At the r2SCAN level, CsCl-type MgAu shows a volume per atom of 17.4 A^3/atom. Experimentally, it has a volume of 17.31 Å³/atom (diffraction).
According to PET-OMAD-S+D3(BJ) (machine-learned potential), 3C-SiC has a volume per atom of 10.2 A^3/atom. In the lab, it shows a volume of 10.35 Å³/atom (diffraction).
According to GFN1-xTB (tight binding), ordered In0.375Ga0.375Al0.25P [C2, no. 5] has a volume per atom of 23.3 A^3/atom.
At the PBEsol level, Al5In3P4As2Sb2 [Cm] shows a volume per atom of 24.9 A^3/atom.
According to SevenNet-0 (machine-learned potential), Sn3Ge5 [R3] has a volume per atom of 25.9 A^3/atom.
According to PET-OMat-S (machine-learned potential), Mn4Cu [R-3m, no. 166] has a volume per atom of 11.0 A^3/atom.
According to WC, hexagonal GaN has a volume per atom of 11.5 A^3/atom. As measured, GaN (P63mc) has a volume of 11.52 Å³/atom (diffraction).
According to PBE, ordered Cd0.25Hg0.25Mg0.5Se [Pmm2, no. 25] has a volume per atom of 28.5 A^3/atom.
According to PET-MAD-S 1.6 (machine-learned potential), YS [Immm, no. 71] has a volume per atom of 21.2 A^3/atom. In the lab, YS (Fm-3m) shows a volume of 20.65 Å³/atom (diffraction).
According to PBE, CaAg4Bi2 [R-3m, no. 166] has a volume per atom of 23.8 A^3/atom.
At the LDA level, MgScB4 [Immm, no. 71] shows a volume per atom of 9.4 A^3/atom.
At the r2SCAN+D4 level, Li4AgCuSb2 [R3m] shows a volume per atom of 16.6 A^3/atom.
According to optB88-vdW, ordered BiScS1.5Te1.5 [Cm, no. 8] has a volume per atom of 28.7 A^3/atom.
At the PET-OMat-S (machine-learned potential) level, Ca3CdN2I2 [Cmm2] shows a volume per atom of 29.4 A^3/atom.
According to PET-MAD-S 1.6 (machine-learned potential), ordered GaP0.2As0.4Sb0.4 [Imm2, no. 44] has a volume per atom of 24.5 A^3/atom.
According to PBEsol, ordered Si0.5Ge2.5N4 [R-3m, no. 166] has a volume per atom of 9.8 A^3/atom.
At the PBEsol level, BaCa4 [I4/m] shows a volume per atom of 43.9 A^3/atom.
According to r2SCAN, ordered MgSn0.5Si0.5N2 [Pc, no. 7] has a volume per atom of 12.2 A^3/atom.
According to PBE, rutile VO2 has a volume per atom of 10.0 A^3/atom. Experimentally, it has a volume of 9.77 Å³/atom (diffraction).
At the MACE-MPA-0 (machine-learned potential) level, Ag2PdO2 [Immm] (remark: doubtful: it relaxed to a cell whose proportions differ from the given one's by over 8%) shows a volume per atom of 14.4 A^3/atom. Experiment gives it a volume of 13.56 Å³/atom (diffraction).
At the PBE level, Zr2OsCu [P4/mmm, no. 123] shows a volume per atom of 17.6 A^3/atom.
At the PET-OMAD-S (machine-learned potential) level, Li5Sn2 [R-3m] shows a volume per atom of 17.5 A^3/atom. In experiments on it, the volume is 18.37 Å³/atom (diffraction).
At the Stillinger-Weber (force field) level, Cd8Te6SeS [F-43m] shows a volume per atom of 31.9 A^3/atom.
At the PBE level, MnCoB2 [Pmn21, no. 31] shows a volume per atom of 8.0 A^3/atom.